Simulation summary

crystal  space group  case  theory  remark  result  lab value
La3Pt8Zn  #8  V_Pt^{0} defect (site 3 of 4), 36-atom cell, from the pure elements  PET-OMAD-S (machine-learned potential)  -  formation energy 1.95 eV  -
Cu3Mo2Pt6W  #65  -  HSE06  doubtful: it includes the strain energy of another functional's geometry  formation energy -0.32 eV per atom  -
Ni3Pt4Ta2  #12  -  PBEsol  -  formation energy -0.57 eV per atom  -
monoclinic As2Zn  -  Ni_Zn defect (site 1 of 2), 1 in 8  PBEsol+U  doubtful: the moment doesn't fit the electron count, so bands are partly filled on this k-mesh  net spin moment of the cell 0.678 μB; largest spin moment on one atom 0.757 μB  -
Pt2S3Se  #12  nanosheet, 1 layer  HSEsol  -  electron affinity 4.34 eV  -
KS2Yb  -  (11-20)-cut slab, about 8 Å thick, with Cs for the outermost K  PBEsol  4f levels left out  electron affinity 1.88 eV  -
Fe  #225  (001)-oriented surface, 10.2 Å film  PBEsol  doubtful  net magnetic moment 1.77 μB per atom  -
MgCu2SiS4  Pmn21  Ga substituting for Mg, 1 in 4  r2SCAN  -  calculated widest gap near the Fermi level 0.857 eV; calculated gap between filled and empty levels 0.282 eV  undoped MgCu2SiS4 (Pmn21): band gap 3.2 eV (powder, UV/Vis/NIR diffuse reflectance)
S4Te2VZr2  #8  -  HISS  -  largest spin moment on one atom 1.808 μB  -
GaO  Imm2  -  PBEsol  -  volume 15.3 Å³ per atom  -
Ni  #225  -  PBEsol  -  density of states within about 0.4 eV of the Fermi level 1.522 states/eV per atom; spin polarisation near the Fermi level -65.23 %; largest spin moment on one atom 0.616 μB  ordered moment 0.6 μB (for Ni, reduced to saturation at 0 K)
AsBiCd2Cs2  #99  Ga_Cd defect, 1 in 8  r2SCAN+rVV10+SOC  -  substitution energy 0.46 eV  -
CaCu3Se3  #148  -  r2SCAN+rVV10  -  density of states within about 0.4 eV of the Fermi level 0.620 states/eV per atom  -
Ga2O4Sn  #40  V_Sn^{0} defect, 42-atom cell  vdW-DF-C09  -  calculated gap between filled and empty levels 0.918 eV  -
CuFeSb  #160  (11-20)-oriented surface, 4.1 Å film  SOGGA  -  calculated band gap 0.00 eV  -
CsLaTe2  #166  V_La^{0} defect, 28-atom cell, from the pure elements  r2SCAN+D3(BJ)-ATM  -  formation energy 8.30 eV  -
LaNO2Sc2  #164  (11-20)-oriented surface, 4.8 Å film  HSE06  doubtful: it includes the strain energy of another functional's geometry  surface energy 1.83 J/m²  -
Cu2MgSe2  #166  (11-20)-oriented surface, 15.7 Å film  optB86b-vdW  doubtful: it includes the strain energy of another functional's geometry  surface energy 0.65 J/m²  -
Mg2Pd5Al  Pbam  Cd substituting for Mg, 1 in 8  HSEsol  -  density of states within about 0.4 eV of the Fermi level 0.181 states/eV per atom  -
NbO8VY2  #119  -  LDA  -  calculated band gap 3.36 eV  -
AlCl6In  -  Se_Cl defect in a sheet, 1 in 24  r2SCAN+D3(BJ)-ATM  -  net spin moment of the cell 1 μB; largest spin moment on one atom 0.639 μB  -
CdClI  #11  nanosheet, 1 layer  PBEsol+D3  -  ionization potential 6.46 eV  -
Br2Cr  #136  (001)-oriented surface, 5.6 Å film  HISS  -  ionization potential 7.44 eV  -
AuCa2Mg  #123  -  PBEsol  -  formation energy -0.43 eV per atom  -
Sn3Ge3Si4  Cm  Al substituting for Ge (next to 1 Ge, 1 Si and 2 Sn), 1 in 9  PBEsol  -  density of states within about 0.4 eV of the Fermi level 0.113 states/eV per atom  -
MoTa8  #139  (100)-oriented surface, 14.7 Å film  PBEsol  -  surface energy 2.81 J/m²  -
Zn4HgSeTe4  P1  -  vdW-DF-cx  doubtful: it includes the strain energy of another functional's geometry  energy of mixing from Zn5SeTe4 and Hg5SeTe4 in the I-4 structure -2.143 meV/atom  -
SnPt2S2Se4  C2/m  neutral Pt-on-Se antisite (next to 3 Pt), 27-atom cell  r2SCAN+rVV10  -  mean outward shift of the defect site's first shell of neighbours -0.039 Å; largest shift of a host atom 0.065 Å  -
AgIr14Ta12  #42  -  PBEsol  -  density of states within about 0.4 eV of the Fermi level 0.681 states/eV per atom  -
MgIn2SiN4  I-42m  -  HSE06  -  calculated band gap 2.47 eV  -
RbAgH2Br4  I222  O substituting for Br, 1 in 16  HSE06  -  calculated widest gap near the Fermi level 2.806 eV; calculated gap between filled and empty levels 1.473 eV; net spin moment of the cell 1 μB; largest spin moment on one atom 0.330 μB  -
TaW  Fd-3m  -  r2SCAN+rVV10  -  density of states within about 0.2 eV of the Fermi level 0.704 states/eV per atom; mean Fermi velocity 6.861 10⁵ m/s  -